{"formula": "As1 Cu2", "sg": "Fm3̄m", "xc": "DFT-r2SCAN", "remark": "doubtful: two programs disagree under PBEsol", "orientation-averaged linear thermal expansion coefficient αL(300 K) [ppm/°C]": 16.38, "thermodynamic Grüneisen parameter γth at 300 K": 2.065}
{"formula": "Fe3Ge", "sg": "Pm-3m", "case": "+1.6% biaxial strain in the (001) plane", "xc": "DFT (LDA)", "theoretical bandgap energy [eV]": 0.0}
{"formula": "HP1-SiS₂", "case": "ε_[010] = +1.6%, uniaxial", "xc": "r2SCAN+D3(BJ)", "remark": "without LO-TO splitting", "ω_max(Γ) [1/cm]": 605, "experiment": "unstrained SiS2 (bulk chain structure of edge-sharing tetrahedra, Ibam): highest zone-centre phonon = 630 cm⁻¹ (Raman)"}
{"formula": "Ba2 In3 Mg1", "sg": "Cm", "xc": "DFT-r2SCAN", "shortest center-to-vertex distance in the Ba coordination polyhedron [angstrom]": 3.565, "maximum first-shell bond length around barium [angstrom]": 4.425}
{"formula": "Be1 Cd2 O3", "sg": "Imm2", "case": "under biaxial strain of -1.6% in the (001) plane", "xc": "DFT-r2SCAN", "V/N [A^3/atom]": 12}
{"formula": "In1 S3 Si1", "sg": "C2/m", "xc": "HSE06+D3(BJ)", "theoretical bandgap energy [eV]": 2.5}
{"formula": "Fe1 Nb3 V2", "sg": "P2/m", "xc": "DFT-PBEsol", "unit-cell edge length a [angstrom]": 4.367, "cell length b [angstrom]": 3.079, "c lattice constant [angstrom]": 6.904, "density [g/cm³]": 8.230, "mean nearest-neighbor separation [angstrom]": 2.647, "mean separation ⟨d⟩ between iron and its 8 closest neighbors [angstrom]": 2.653}
{"formula": "Co1 Mn1 Se4 Zn2", "sg": "P4̄2m", "case": "+1.5% uniaxial deformation along [001], cell otherwise fixed", "xc": "SCAN", "theoretical bandgap energy [eV]": 0.6}